{"formula": "Rb2ScOF3", "sg": "Immm", "xc": "DFT-r2SCAN", "average volume per atom [A^3/atom]": 17.2}
{"formula": "Li2ZnZrO4", "sg": "Imm2", "xc": "DFT-r2SCAN", "average volume per atom [A^3/atom]": 10.0}
{"formula": "SeBr2Cl2", "sg": "P2/c", "xc": "r2SCAN+rVV10", "average volume per atom [A^3/atom]": 28.9}
{"formula": "AlB2-type terbium diboride", "observed": "volume = 12.20 Å³/atom (diffraction)", "xc": "DFT-r2SCAN", "average volume per atom [A^3/atom]": 12.3}
{"formula": "Bi2Po2Te", "sg": "P-3m1", "xc": "rev-vdW-DF2", "average volume per atom [A^3/atom]": 37.1}
{"formula": "Y3Th3H8F13", "sg": "R3m", "xc": "DFT-r2SCAN", "average volume per atom [A^3/atom]": 14.6}
{"formula": "SrGeH", "sg": "Cmcm", "xc": "DFT-PBEsol", "average volume per atom [A^3/atom]": 19.5}
{"formula": "UTc3C", "sg": "Pm-3m", "xc": "DFT-r2SCAN", "average volume per atom [A^3/atom]": 14.3}
{"formula": "Ti2Al", "sg": "I4/mmm", "xc": "r2SCANh", "average volume per atom [A^3/atom]": 16.5}
{"formula": "WZ indium monophosphide", "observed": "InP (F-43m): volume = 25.27 Å³/atom (diffraction)", "xc": "r2SCAN+rVV10", "average volume per atom [A^3/atom]": 25.5}
{"formula": "YCBr", "sg": "C2/m", "xc": "DFT-r2SCAN", "average volume per atom [A^3/atom]": 22.3}
{"formula": "RbZrS2", "sg": "P6_3/mmc", "xc": "DFT-r2SCAN", "average volume per atom [A^3/atom]": 23.7}